{"compound": "Ag5CuSn6", "space_group": "P-3m1", "method": "SevenNet-l3i5 (machine-learned potential)", "remark": "without LO-TO splitting", "highest-frequency Γ mode without LO–TO splitting [cm^-1]": 175}
{"compound": "La2FeNiGa4", "space_group": "Amm2", "method": "PET-OMat-S (machine-learned potential)", "remark": "without LO-TO splitting", "highest-frequency Γ mode without LO–TO splitting [cm^-1]": 255}
{"compound": "Zn2SSe", "space_group": "P3m1", "system": "+1.2% biaxial strain in the (0001) plane", "method": "DFT-PBEsol", "remark": "without LO-TO splitting", "highest-frequency Γ mode without LO–TO splitting [cm^-1]": 328}
{"compound": "Ti2SSe3", "space_group": "P3m1", "method": "optB88-vdW", "remark": "without LO-TO splitting", "highest-frequency Γ mode without LO–TO splitting [cm^-1]": 343}
{"compound": "BiSbTe3", "space_group": "C2", "method": "PET-OMAD-S (machine-learned potential)", "remark": "without LO-TO splitting", "highest-frequency Γ mode without LO–TO splitting [cm^-1]": 138, "lab value": "BiSbTe3 (alloy, R-3m): highest zone-centre phonon = 155.5 cm⁻¹ (Raman)"}
{"compound": "NaAgHgTe2", "space_group": "P-4m2", "method": "AM05", "remark": "without LO-TO splitting", "highest-frequency Γ mode without LO–TO splitting [cm^-1]": 193}
{"compound": "Ti3NbO8", "space_group": "P-4m2", "method": "MACE-MPA-0 (machine-learned potential)", "remark": "without LO-TO splitting", "highest-frequency Γ mode without LO–TO splitting [cm^-1]": 589}
{"compound": "cubic KNbO3", "system": "(001) plane strained biaxially by -1%", "method": "DFT-PBEsol", "remark": "without LO-TO splitting", "highest-frequency Γ mode without LO–TO splitting [cm^-1]": 516, "lab value": "unstrained KNbO3 (cubic, Pm-3m): highest zone-centre phonon = 815 cm⁻¹ (1180 K, LO3 mode, IR reflectance)"}
{"compound": "Hg2STe", "space_group": "P4/mmm", "method": "DFT-PBE", "remark": "without LO-TO splitting", "highest-frequency Γ mode without LO–TO splitting [cm^-1]": 153}
{"compound": "TiWCoAl5", "space_group": "P4/mmm", "method": "EAM (force field)", "remark": "without LO-TO splitting", "highest-frequency Γ mode without LO–TO splitting [cm^-1]": 301}
{"compound": "rock-salt ZrN", "space_group": "Fm-3m", "system": "(001) plane strained biaxially by +1%", "method": "DFT-PBE", "remark": "without LO-TO splitting", "highest-frequency Γ mode without LO–TO splitting [cm^-1]": 484}
{"compound": "gray tin (Sn)", "method": "r2SCAN+rVV10", "remark": "without LO-TO splitting", "highest-frequency Γ mode without LO–TO splitting [cm^-1]": 194, "lab value": "Sn (diamond cubic (alpha-Sn), Fd-3m): highest zone-centre phonon = 198 cm⁻¹ (film, 300 K, Raman spectroscopy)"}
{"compound": "Mg3Sb2", "space_group": "P-3m1", "system": "-1.5% biaxial strain in the (0001) plane", "method": "MACE-MPA-0+D3(BJ) (machine-learned potential)", "remark": "without LO-TO splitting", "highest-frequency Γ mode without LO–TO splitting [cm^-1]": 259}
{"compound": "In4As3P", "space_group": "P-43m", "method": "PET-OMat-S+D3(BJ) (machine-learned potential)", "remark": "without LO-TO splitting", "highest-frequency Γ mode without LO–TO splitting [cm^-1]": 294}
{"compound": "marcasite-type RuAs2", "space_group": "Pnnm", "system": "[010] axis strained uniaxially by +1%", "method": "SevenNet-0 (machine-learned potential)", "remark": "without LO-TO splitting", "highest-frequency Γ mode without LO–TO splitting [cm^-1]": 226}
{"compound": "Pb2Ga", "space_group": "I4/mmm", "method": "MACE-MPA-0 (machine-learned potential)", "remark": "without LO-TO splitting", "highest-frequency Γ mode without LO–TO splitting [cm^-1]": 100}
{"compound": "Pb4C3Ge", "space_group": "P-4m2", "method": "PBE+D3(BJ)", "remark": "without LO-TO splitting", "highest-frequency Γ mode without LO–TO splitting [cm^-1]": 487}
{"compound": "HfO2", "space_group": "Pbca", "method": "DFT-r2SCAN", "remark": "without LO-TO splitting", "highest-frequency Γ mode without LO–TO splitting [cm^-1]": 792, "lab value": "HfO2 (P21/c): highest zone-centre phonon = 773 cm⁻¹ (Raman scattering)"}
{"compound": "GeSi3", "space_group": "Imm2", "system": "(010) plane strained biaxially by +1%", "method": "Tersoff (force field)", "remark": "without LO-TO splitting", "highest-frequency Γ mode without LO–TO splitting [cm^-1]": 517, "lab value": "Si0.75Ge0.25 (diamond-type random alloy, Fd-3m): highest zone-centre phonon = 502 cm⁻¹ (film, 300 K, Raman scattering)"}
{"compound": "Mg3ZnSe4", "space_group": "P-6m2", "method": "DFT-PBEsol", "remark": "without LO-TO splitting", "highest-frequency Γ mode without LO–TO splitting [cm^-1]": 293}
{"compound": "GaBAs2", "space_group": "R3m", "method": "DFT-PBE", "remark": "without LO-TO splitting", "highest-frequency Γ mode without LO–TO splitting [cm^-1]": 626}
{"compound": "SnC", "space_group": "R-3m", "method": "DFT-PBE", "remark": "without LO-TO splitting", "highest-frequency Γ mode without LO–TO splitting [cm^-1]": 800}
{"compound": "In3PAs2", "space_group": "I-4m2", "system": "+3% biaxial strain in the (001) plane", "method": "SevenNet-l3i5 (machine-learned potential)", "remark": "without LO-TO splitting", "highest-frequency Γ mode without LO–TO splitting [cm^-1]": 301}
{"compound": "AlNbC2", "space_group": "P63mc", "method": "DFT-PBE", "remark": "without LO-TO splitting", "highest-frequency Γ mode without LO–TO splitting [cm^-1]": 828}